First-principles data

1. AgGaS$_{2}$ [Pna2$_{1}$, orthorhombic], (0 1 0) face, 7.9 Å thick: HSE06 calculated band gap 2.9 eV; vs observed: AgGaS2 (Pna21): band gap 2.7 eV (nanostructure, 295 K, optical absorption)
2. C-type Y$_{2}$O$_{3}$, tin on the yttrium site (site 1 of 2), 1 out of 16: MACE-MPA-0 (machine-learned potential) substitution energy 5.3 eV
3. In3PAs2 [P21], Sn substituting for In (site 2 of 3), 1 in 12: HSE06 calculated widest gap near the Fermi level 0.337 eV, calculated gap between filled and empty levels 0.000 eV; vs observed: undoped In3PAs2 (alloy, F-43m): band gap 0.7 eV (0 K, transmission edge and photoluminescence)
4. MgAg$_{2}$Cu [I4/mmm, tetragonal], (1 0 0) face, 8.0 Å thick: HSE03 density of states within about 0.2 eV of the Fermi level 0.303 states/eV per atom
5. UNiSb$_{2}$ [P4/nmm, tetragonal], (1 0 1) face, 7.7 Å thick: PBEsol mean distance to the nearest neighbour 2.680 Å, distance between the film's outermost nuclei 7.274 Å, shortest distance between two atoms 2.492 Å
6. As$_{4}$TeS$_{5}$ [Cm, monoclinic]: vdW-DF-C09 calculated band gap 0.7 eV
7. ZrAuGa, (110) surface slab, ≈13 Å thick, Ga → Al substitution at the outermost Ga sites: PBEsol density of states within about 0.2 eV of the Fermi level 0.383 states/eV per atom
8. SiC$_{3}$O$_{8}$ [C2, monoclinic]: mBJ (remark: doubtful) hole mass (harmonic mean over directions) 5.601 m_e
9. C15 GdNi$_{2}$, yttrium on the gadolinium site, 1 out of 8: PET-OMat-S (machine-learned potential) substitution energy -0.1 eV
10. Ni3TeO6-type Mn$_{2}$FeWO$_{6}$, neutral copper in an interstitial position, 40-atom simulation cell: PBEsol density of states within about 0.4 eV of the Fermi level 0.409 states/eV per atom, spin polarisation near the Fermi level -82.69 %, net spin moment of the cell 15 μB, largest spin moment on one atom 3.878 μB
11. La2PtGa [P21/m], (010) surface, 8.6 Å film: SG4 density of states within about 0.2 eV of the Fermi level 1.072 states/eV per atom
12. MgCd$_{5}$S$_{2}$Te$_{4}$ [Cm, monoclinic], neutral interstitial magnesium, 24-atom simulation cell: HSE06 calculated widest gap near the Fermi level 1.168 eV, calculated gap between filled and empty levels 1.168 eV